With r²SCAN, we obtain for MgCd$_{3}$S$_{2}$Se$_{2}$ [P3m1] a hole effective mass (harmonic mean over directions) of 0.436 m_0. Calculations on half-Heusler yttrium palladium bismuthide with r²SCAN yield a cell volume per atom of 25 Å^3/atom. With r2SCAN+D3(BJ), we obtain for TaNbW2Se8 [Pmm2] a lattice parameter a of 3.372 angstrom, a unit cell dimension b of 12.95 angstrom, a unit cell dimension c of 5.858 angstrom, a density of 8.267 g/cm³, a nearest-neighbor distance averaged over all atoms of 2.556 angstrom and a shortest Ta–neighbor distance in the first coordination shell of 2.553 angstrom. Calculations on TiGe$_{3}$O$_{8}$ [C2/m] (in the unit cell of TiSi$_{3}$O$_{8}$) with GGA-PBE yield a nearest-neighbor distance averaged over all atoms of 1.837 angstrom and a ⟨d⟩ from the Ge site to its 6 NNs of 1.839 angstrom. Calculations on Ag$_{2}$ClBr [R-3m] (-3% (0001) biaxial strain) with revPBE+D3(BJ) yield a theoretical band gap E$_{g}$ of 0.7 eV. Calculations on Eu$_{2}$BN$_{2}$F [Pnma] with PBE+U yield a lattice parameter a of 11.69 angstrom, a unit cell dimension b of 3.909 angstrom and a unit cell dimension c of 9.173 angstrom. With PET-OMat-S (machine-learned potential), we obtain for NiRu$_{3}$Al$_{3}$ [Cm] a bulk modulus K of 193 GPa. With GGA-PBE, we obtain for ZnGeN$_{2}$ (zinc germanium dinitride) [R3m] (pressurized to 12 GPa) (remark: without LO-TO splitting) a highest Γ-point phonon frequency of 787 1/cm. Measurements on ZnGeN2 (Pna21) at ambient pressure find a highest zone-centre phonon of 785.9 cm⁻¹ (single crystal, polarized micro-Raman). Calculations on Sr$_{2}$ZrSnO$_{6}$ [Fm-3m] with MACE-MPA-0 (machine-learned potential) yield a cell volume per atom of 14 Å^3/atom. Calculations on ThCr2Si2-type YIr$_{2}$Si$_{2}$ (pressurized to 9 GPa) with SevenNet-0 (machine-learned potential) yield a cell volume per atom of 16 Å^3/atom. In experiments on YIr2Si2 (P4/nmm) at ambient pressure, the volume is 16.12 Å³/atom (293 K, diffraction). With GGA-PBEsol, we obtain for VMo$_{3}$Ge$_{4}$Si$_{4}$ [Imm2] (+2.4% (001) biaxial strain, out-of-plane dimension fixed) a near-Fermi-level density of states (DOS, window half-width ≈ 0.4 eV) of 0.318 states/eV per atom. Calculations on Cd3In2SiO8 [Cm] with SevenNet-0 (machine-learned potential) yield a cell volume per atom of 14 Å^3/atom.